{"compound": "TlGeSbI6", "space_group": "P312", "method": "TPSSh", "computed Eg^dir [eV]": 2.186}
{"compound": "Mg2YSbO6", "space_group": "R-3", "method": "DSH", "computed Eg^dir [eV]": 7.476}
{"compound": "CdPbS2", "space_group": "R3m", "method": "HSE06 hybrid DFT", "computed Eg^dir [eV]": 2.064}
{"compound": "CaIn2P2", "space_group": "R-3m", "system": "cell parameters taken from SrIn2P2", "method": "revTPSS", "computed Eg^dir [eV]": 0.335}
{"compound": "ScCa2BiO6", "space_group": "R3", "system": "+3.38% [0001]/[11-20] shear strain", "method": "QSGW", "computed Eg^dir [eV]": 5.329}
{"compound": "Y2CN2O2", "space_group": "P63/mmc", "method": "HSE06 hybrid DFT", "computed Eg^dir [eV]": 5.195}
{"compound": "HfZrN2O", "space_group": "I4mm", "system": "9 GPa", "method": "HSE06 hybrid DFT", "computed Eg^dir [eV]": 3.294}
{"compound": "scandium niobate", "space_group": "C2/m", "method": "GGA-PBEsol", "computed Eg^dir [eV]": 3.724, "experimental value": "ScNbO4 (monoclinic wolframite-type, P2/c): band gap 4.8 eV (powder, UV-vis diffuse reflectance)"}
{"compound": "chalcopyrite silver gallium telluride", "method": "GW (G0W0 from HSE06)", "computed Eg^dir [eV]": 1.422, "experimental value": "band gap 1.32 eV (chalcopyrite, direct)"}
{"compound": "CaBiBO4", "space_group": "C2/m", "method": "M05-2X", "computed Eg^dir [eV]": 8.043}
{"compound": "RbAgF6", "space_group": "R-3m", "system": "at 1.5 GPa", "method": "HSE06 hybrid DFT", "computed Eg^dir [eV]": 3.509}
{"compound": "Ba4Y3LuO10", "space_group": "Cm", "system": "-3% biaxial (010) strain at constant perpendicular cell length", "method": "DSH+SOC", "computed Eg^dir [eV]": 5.537}
{"compound": "Pb5S4Te", "space_group": "R-3m", "system": "+2% biaxial (11-20) strain at constant perpendicular cell length", "method": "HSE06 hybrid DFT", "computed Eg^dir [eV]": 1.026, "energy relative to the unstrained structure [meV atom⁻¹]": 8.305, "average in-plane stress (tensile positive) [GPa]": 2.264}
{"compound": "ZnCdSn2P3As", "space_group": "P1", "system": "+2% biaxial (001) strain at constant perpendicular cell length", "method": "GGA-PBEsol", "remark": "doubtful: the gap is so narrow that the bands may be crossed or inverted", "computed Eg^dir [eV]": 0.139}
{"compound": "Li2MgH4", "space_group": "I4/mmm", "method": "SCAN0", "computed Eg^dir [eV]": 6.293}
{"compound": "HP-bismuth(III) oxide", "space_group": "P31c", "system": "+0.8% biaxial strain parallel to (10-10)", "method": "r2SCAN meta-GGA", "computed Eg^dir [eV]": 2.125, "experimental value": "unstrained Bi2O3 (β, tetragonal, P-421c): band gap 2.58 eV"}